DFT results

monoclinic Li$_2$ZrO$_3$ ((001)-plane biaxial strain: -1.5%) was studied in PBE, where its lattice constant a equals 5.364 Å, its lattice constant b equals 8.941 Å, its lattice constant c equals 5.451 Å, its density equals 4.189 g/cm³, its mean distance to the nearest neighbour equals 2.075 Å and its shortest distance from Li to its first shell of neighbours equals 2.053 Å. In the lab, Li2ZrO3 (C2/c) shows a = 5.422, b = 9.022, c = 5.419 Å (neutron powder diffraction, on the paper's own axes). In the lab, unstrained Li2ZrO3 (C2/c) shows a density of 4150 kg/m³ (298 K, theoretical density). Within PBEsol, Ni$_3$Pd [C2/m, #12] is found to have a volume of 11.5 Å³ per atom. Hg$_2$AsI [R3m, #160] was studied in PET-MAD-S 1.6 (machine-learned potential), where its elastic constant C44 equals 2.86 GPa and its Poisson's ratio (Hill average) equals 0.370. SnMoS$_4$ [P-6m2, #187] ((0001)-plane biaxial strain: -1%) was studied in PBE+D3(BJ), where its lowest optical phonon at the zone centre (negative if imaginary) equals 34.80 cm⁻¹. Within PET-MAD-S 1.6 (machine-learned potential), Hf$_2$Si$_3$C$_5$ [R3m, #160] is found to have an elastic constant C44 of 36.39 GPa, a Poisson's ratio (Hill average) of 0.311, a longitudinal speed of sound in a polycrystal of 6.409 km/s, a transverse speed of sound in a polycrystal of 3.353 km/s and an elastic Debye temperature of 480.9 K. ZnSiN$_2$ [R3m, #160] (P = 3 GPa) was studied in PBEsol+D3, where its volume equals 10.2 Å³ per atom. Cu$_2$GeSTe$_2$ [P3m1, #156] was studied in PET-MAD-S 1.6 (machine-learned potential), where its lowest optical phonon at the zone centre (negative if imaginary) equals -104.4 cm⁻¹. ordered TiS$_{0.5}$Se$_{1.5}$ [P3m1, #156] was studied in GFN1-xTB (tight binding) (remark: doubtful: it relaxed to a cell whose proportions differ from the given one's by over 8%), where its lowest optical phonon at the zone centre (negative if imaginary) equals -35.33 cm⁻¹. CdPt$_3$ [Pm-3m, #221] was studied in AM05, where its calculated band gap equals 0.00 eV. Bi8Te9 [R-3m] (+1% biaxial strain in the (0001) plane) was studied in rVV10, where its energy relative to the unstrained cell equals 1.316 meV/atom and its mean in-plane stress, positive in tension equals 0.575 GPa. Within r²SCAN, CdMg3S2Se2 [P3m1] (at 8 GPa) is found to have a calculated smallest direct gap of 2.572 eV. Within PBE+D3(BJ), VSSe [P-6m2] (+2% biaxial strain in the (0001) plane) is found to have a strain normal to the (0001) plane of -0.866 %. Sc$_3$Al$_2$BN$_6$ [P3m1, #156] was studied in r²SCAN, where its hole mass (harmonic mean over directions) equals 1.817 m_e. rutile-type RuO$_2$ ((001)-plane biaxial strain: -1.2%) was studied in PBEsol, where its lattice constant a equals 4.409 Å, its lattice constant c equals 3.120 Å, its density equals 7.287 g/cm³, its mean distance to the nearest neighbour equals 1.917 Å, its shortest distance from Ru to its first shell of neighbours equals 1.917 Å and its longest distance from Ru to its first shell of neighbours equals 1.968 Å. In the lab, unstrained RuO2 (P42/mnm) shows a density of 7.06 g/cm³. In the lab, unstrained RuO2 (tetragonal, P42/mnm) shows a = 4.51, c = 3.11 Å. Ag$_3$AuCu$_2$Sn$_2$ [Amm2, #38] (P = 20 GPa) was studied in PBEsol, where its density of states within about 0.2 eV of the Fermi level equals 0.247 states/eV per atom. Within PET-OMAD-S+D3(BJ) (machine-learned potential), WMoS$_2$Se$_2$ [P3m1, #156] is found to have a volume of 17.5 Å³ per atom.